DFT results

compound & symmetry & case & functional & remark & highest Γ-point phonon frequency [cm-1] & experiment \\
\hline
Li$_{4}$OI$_{2}$ & I4/mmm, No. 139 & - & GGA-PBEsol & doubtful: two programs disagree under PBEsol; without LO-TO splitting & 568 & - \\
Bi$_{2}$S$_{2}$Se & R-3m, No. 166 & +1.6% uniaxial strain along [1-100], other dimensions held & rev-vdW-DF2 & without LO-TO splitting & 241 & - \\
HfTiS$_{2}$Se$_{2}$ & C2/m, No. 12 & - & r²SCAN+rVV10 & without LO-TO splitting & 326 & - \\
La$_{2}$Cu$_{2}$GeSn & P-6m2, No. 187 & - & GGA-PBEsol & without LO-TO splitting & 215 & - \\
Pd2AuZn3 & P4/mmm & - & GGA-PBEsol & without LO-TO splitting & 207 & - \\
Ba$_{4}$PN & P2/m, No. 10 & - & MACE-MPA-0 (machine-learned potential) & without LO-TO splitting & 240 & - \\
TaNbGe & Fmmm & +2% uniaxial strain along [001], other dimensions held & r2SCAN meta-GGA & without LO-TO splitting & 290 & - \\
Pt2Au3 & R-3m & +1% biaxial strain in the (0001) plane & r2SCAN meta-GGA & without LO-TO splitting & 162 & - \\
IrPtGe & F-43m, No. 216 & - & optB86b-vdW & without LO-TO splitting & 241 & - \\
Cu2ZnSnS3Se & P1 & +2% uniaxial strain along [010] & PET-OMAD-S+D3(BJ) (machine-learned potential) & without LO-TO splitting & 340 & - \\
Ti$_{3}$Ag & Pm-3n, No. 223 & -2% biaxial strain in the (001) plane & r2SCAN meta-GGA & without LO-TO splitting & 311 & - \\
LiSbTe$_{2}$ & R-3m, No. 166 & - & GGA-PBEsol & without LO-TO splitting & 218 & - \\
TiAuAl & Immm & - & EAM (force field) & without LO-TO splitting & 283 & - \\
Y$_{2}$PtCu & Fm-3m, No. 225 & - & GGA-PBEsol & without LO-TO splitting & 176 & - \\
Y$_{2}$C$_{3}$N$_{6}$ & C2/m, No. 12 & -1.5% biaxial strain in the (001) plane & r2SCAN meta-GGA & without LO-TO splitting & 2116 & - \\
LaHg3Al & I4mm & +0.5% biaxial strain in the (001) plane & r2SCAN meta-GGA & without LO-TO splitting & 294 & - \\
NbPt & P4/mmm, No. 123 & - & PET-OMAD-S (machine-learned potential) & without LO-TO splitting & 186 & - \\
MgZr3 & I4/mmm & -1.5% biaxial strain in the (001) plane & HSE06 hybrid DFT & without LO-TO splitting & 274 & - \\
Co$_{2}$GaGe & Fm-3m, No. 225 & - & PET-OMat-S (machine-learned potential) & without LO-TO splitting & 207 & - \\
CaMg$_{3}$O$_{4}$ & Cmmm, No. 65 & - & PET-OMAD-S (machine-learned potential) & without LO-TO splitting & 564 & - \\
Sn$_{3}$Se$_{2}$Te$_{4}$ & P-3m1, No. 164 & on the lattice of Zr3Se2Te4 & rVV10 & without LO-TO splitting & 214 & - \\
Cs$_{5}$AgCl$_{4}$ & I4/mmm, No. 139 & - & HSE06 hybrid DFT & without LO-TO splitting & 131 & - \\
TlO3Cl & R3m & - & r2SCAN meta-GGA & without LO-TO splitting & 903 & - \\
CoNiTe$_{2}$O$_{2}$ & P4mm, No. 99 & -1.2% biaxial strain in the (001) plane & r2SCAN meta-GGA & doubtful; without LO-TO splitting & 574 & - \\
WTiS$_{2}$Se$_{2}$ & R3m, No. 160 & on the lattice of WSnS2Se2 & rVV10 & without LO-TO splitting & 361 & - \\
Ti$_{6}$ZnAs$_{2}$ & P-62m, No. 189 & - & GGA-PBEsol & without LO-TO splitting & 331 & - \\
Fe3Si & Fm-3m & -1.2% uniaxial strain along [110] & GGA-PBEsol & without LO-TO splitting & 361 & - \\
Zn4Si & I4/m & - & MACE-MPA-0 (machine-learned potential) & without LO-TO splitting & 149 & - \\
rhombohedral Al4C3 & R-3m & +3.6% shear strain between [0001] and [11-20] & GGA-PBEsol & without LO-TO splitting & 857 & unstrained Al4C3 (R-3m): highest zone-centre phonon = 864.4 cm⁻¹ (powder, Raman) \\
WGe$_{2}$ & I4/mmm, No. 139 & +2% biaxial strain in the (001) plane, other dimensions held & HSE06 hybrid DFT & without LO-TO splitting & 276 & - \\
rocksalt HfN & - & - & optB88-vdW & without LO-TO splitting & 482 & - \\
Cu3Au-type Ni$_{3}$Sn & - & +1.6% uniaxial strain along [001] & GGA-PBEsol & without LO-TO splitting & 262 & - \\